Calculated properties

| formula | symmetry | lab value | method | remark | result |
|---|---|---|---|---|---|
| orthorhombic CaZrO3 | Cmcm, no. 63 | CaZrO3 (orthorhombic perovskite, Pnma): refractive index = 2.05 (at 589 nm, least principal value) | DFT (PBEsol) | - | average ε∞ 4.620; isotropically averaged refractive index n(λ → ∞) 2.150 |
| monoclinic K3Tl2InI6 | Cm, no. 8 | - | MS2 | doubtful: it includes the strain energy of another functional's geometry | enthalpy of mixing ΔH_mix from the R3m end members KTlI2 and KInI2 -0.008 meV per atom |
| Mg2YCo2 | I4/mmm | - | optB88-vdW | - | density of states within about 0.2 eV of the Fermi energy 1.048 states/eV per atom; spin polarisation of the electronic states near the Fermi level -27.35 %; highest spin magnetic moment among all atomic sites 0.146 Bohr magnetons |
| HgNi | Pm-3m | HgNi (P4/mmm): volume = 13.99 Å³/atom (diffraction) | PET-MAD-S 1.6 (machine-learned potential) | - | average volume per atom 15.1 Å^3/atom |